{"compound": "MgNb2O6", "space_group": "Pbcn", "method": "PBE", "calculated VBM–CBM gap [eV]": 3.64, "experiment": "optical gap 4.2 eV (single crystal, 15 K, optical absorption edge)"}
{"compound": "RbH3Se2O6", "space_group": "P212121", "method": "r²SCAN0", "calculated VBM–CBM gap [eV]": 6.77, "experiment": "optical gap 4.84 eV (single crystal, 293 K, optical absorption edge)"}
{"compound": "TiS3", "space_group": "P21/m", "system": "on the r2SCAN+rVV10 structure", "method": "CAM-B3LYP", "calculated VBM–CBM gap [eV]": 3.88, "experiment": "band gap 1.07 eV (optical absorption)"}
{"compound": "In4Ba5Te4S7", "space_group": "Imm2", "method": "BEEF-vdW", "calculated VBM–CBM gap [eV]": 1.23, "experiment": "band gap 2.13 eV (optical absorption edge)"}